Relaxed structures from a DFT study of interstitial Cu in GaSb (F-43m)

They can include metastable forms and reference structures, such as a clean host or a free molecule. Learned potentials proposed many of the starting structures, and made any amorphous part.

A periodic cell (CuGa27Sb27, atomic moments summing to 0.5 μB), relaxed in r2SCAN+rVV10:
55
Lattice="9.157 0 -9.157 0 9.157 -9.157 9.157 9.157 0" pbc="T T T"
Sb 10.711 10.67 -16.786
Sb 13.74 13.739 -16.805
Sb 16.811 16.774 -16.783
Ga 6.134 9.149 -15.27
Ga 9.169 12.174 -15.271
Ga 12.234 9.17 -15.228
Ga 15.227 12.265 -15.204
Sb 10.696 7.643 -13.715
Sb 7.64 10.669 -13.722
Sb 13.721 10.73 -13.689
Sb 10.668 13.712 -13.71
Sb 16.825 13.747 -13.724
Sb 13.733 16.794 -13.744
Cu 13.403 13.969 -13.392
Ga 12.22 6.11 -12.191
Ga 9.14 9.13 -12.192
Ga 3.06 9.158 -12.201
Ga 15.266 9.172 -12.201
Ga 6.12 12.206 -12.196
Ga 15.269 15.232 -12.214
Ga 9.168 15.274 -12.182
Ga 12.14 12.125 -12.105
Sb 10.689 4.579 -10.674
Sb 7.604 7.615 -10.67
Sb 13.744 7.644 -10.672
Sb 4.598 10.669 -10.676
Sb 16.813 10.678 -10.675
Sb 7.647 13.734 -10.673
Sb 10.708 16.787 -10.666
Sb 10.604 10.632 -10.587
Sb 13.724 13.713 -10.633
Ga 9.155 6.098 -9.154
Ga 3.065 12.199 -9.166
Ga 6.12 15.267 -9.165
Ga 6.137 3.026 -9.135
Ga 3.061 6.117 -9.117
Ga 12.218 9.14 -9.122
Ga 0.019 9.153 -9.147
Ga 6.122 9.166 -9.125
Ga 9.13 12.217 -9.092
Sb 7.643 4.575 -7.615
Sb 4.598 7.641 -7.602
Sb 10.665 7.633 -7.614
Sb 7.606 10.709 -7.583
Sb 13.743 10.674 -7.614
Sb 10.705 13.734 -7.607
Ga 3.072 3.051 -6.082
Ga 0.036 6.111 -6.093
Ga 6.122 6.106 -6.08
Ga 12.206 6.084 -6.134
Ga 9.15 9.174 -6.097
Sb 4.592 4.582 -4.558
Sb 7.644 7.641 -4.557
Sb 10.696 10.677 -4.571
Ga 0.02 3.048 -3.048
